Computed values

NiPt [R-3m, No. 166]
functional: r2SCAN meta-GGA
N(E) within ~0.2 eV of EF: 0.643 states/eV per atom
average electron speed at the Fermi level: 5.486 10⁵ m/s
spin polarization near the Fermi level: -46.35 %
maximum site-projected spin moment: 0.933 μB
lab value: Ni0.5Pt0.5 (alloy, Fm-3m): ordered moment = 0.28 μB (for Ni, magnetic diffuse neutron scattering)

Pb4C3Ge [P-4m2]
functional: PBE+D3(BJ)
remark: doubtful
N(E) within ~0.2 eV of EF: 0.176 states/eV per atom

AlCo2Ti [P4/mmm, No. 123], -4.5% uniaxial strain along [001], other dimensions held
functional: RPBE
N(E) within ~0.2 eV of EF: 0.440 states/eV per atom
average electron speed at the Fermi level: 3.245 10⁵ m/s
spin polarization near the Fermi level: 41.86 %
maximum site-projected spin moment: 0.533 μB
lab value: unstrained AlCo2Ti (Fm-3m): ordered moment = 0.35 μB (for Co)

MnTe [P63/mmc]
functional: DFT-LDA
N(E) within ~0.2 eV of EF: 0.564 states/eV per atom
average electron speed at the Fermi level: 2.742 10⁵ m/s
maximum site-projected spin moment: 3.483 μB
lab value: ordered moment = 4.35 μB (single crystal, for Mn, single-crystal neutron diffraction at 90 K)

NbRuO4 [Cmmm, No. 65]
functional: LDA (VWN)
N(E) within ~0.2 eV of EF: 0.664 states/eV per atom
spin polarization near the Fermi level: -36.22 %
maximum site-projected spin moment: 0.526 μB

ZrReS4 [P-6m2], +1% biaxial strain in the (0001) plane
functional: vdW-DF
N(E) within ~0.2 eV of EF: 0.500 states/eV per atom

Ba2SiNbS6 [P-3m1, No. 164]
functional: GGA-PBEsol
N(E) within ~0.2 eV of EF: 0.326 states/eV per atom

YAg3 [Fm-3m]
functional: WC
N(E) within ~0.2 eV of EF: 0.600 states/eV per atom
average electron speed at the Fermi level: 6.116 10⁵ m/s

GeSc2Se2Te2, 2D form, -1% biaxial strain in its plane
functional: GGA-PBEsol
N(E) within ~0.2 eV of EF: 0.293 states/eV per atom

Ni2FeGe [P4/mmm, No. 123], +2% biaxial strain in the (001) plane
functional: r2SCAN meta-GGA
remark: not the ground state
N(E) within ~0.2 eV of EF: 0.681 states/eV per atom
average electron speed at the Fermi level: 3.718 10⁵ m/s
spin polarization near the Fermi level: -34.26 %
maximum site-projected spin moment: 2.870 μB

Ta2WV2C5 [R-3m, No. 166]
functional: GGA-PBE
N(E) within ~0.2 eV of EF: 0.517 states/eV per atom

TaZrSi2 [Pmm2, No. 25]
functional: GGA-PBE
N(E) within ~0.2 eV of EF: 0.533 states/eV per atom
average electron speed at the Fermi level: 5.701 10⁵ m/s

Bi2Zn3MgS [P4/mmm, No. 123]
functional: GGA-PBE
N(E) within ~0.2 eV of EF: 0.401 states/eV per atom

AlAgGe [F-43m, No. 216]
functional: WC
N(E) within ~0.2 eV of EF: 0.236 states/eV per atom
average electron speed at the Fermi level: 8.403 10⁵ m/s

VNbS4, sheet, +2% biaxial strain in its plane
functional: DFT-LDA
N(E) within ~0.2 eV of EF: 0.924 states/eV per atom
maximum site-projected spin moment: 0.000 μB
E(ε) − E(0): 10.37 meV per atom
average in-plane stress (tensile positive): 2.863 N/m

Pt3PdSi4 [Amm2, No. 38]
functional: r2SCAN meta-GGA
N(E) within ~0.2 eV of EF: 0.125 states/eV per atom

NiPdPtCo [Cmmm, No. 65], +1.5% uniaxial strain along [001]
functional: GGA-PBE
N(E) within ~0.2 eV of EF: 1.279 states/eV per atom
spin polarization near the Fermi level: -62.75 %
maximum site-projected spin moment: 1.949 μB
E(ε) − E(0): 2.422 meV per atom
σ (uniaxial, tension positive): 3.576 GPa

Ni2CoPd [F-43m, No. 216]
functional: AM05
N(E) within ~0.2 eV of EF: 1.471 states/eV per atom
average electron speed at the Fermi level: 2.020 10⁵ m/s
spin polarization near the Fermi level: -76.36 %
maximum site-projected spin moment: 1.942 μB

CuIr [P-6m2, No. 187]
functional: GGA-PBEsol
N(E) within ~0.2 eV of EF: 1.169 states/eV per atom
average electron speed at the Fermi level: 3.023 10⁵ m/s

Pt2SSe2Te [P3m1, No. 156]
functional: r2SCAN meta-GGA
N(E) within ~0.2 eV of EF: 0.500 states/eV per atom

V2NbSi6 [C222, No. 21], at 4 GPa
functional: DFT-LDA
N(E) within ~0.2 eV of EF: 0.486 states/eV per atom

Sn2C3Si3 [Pm, No. 6]
functional: GGA-PBEsol
N(E) within ~0.2 eV of EF: 0.252 states/eV per atom

Cd2AsI [R-3m]
functional: DFT-LDA
N(E) within ~0.2 eV of EF: 0.255 states/eV per atom
average electron speed at the Fermi level: 5.824 10⁵ m/s

CrTiP [P-62m, No. 189], at 5 GPa
functional: rSCAN
N(E) within ~0.2 eV of EF: 0.478 states/eV per atom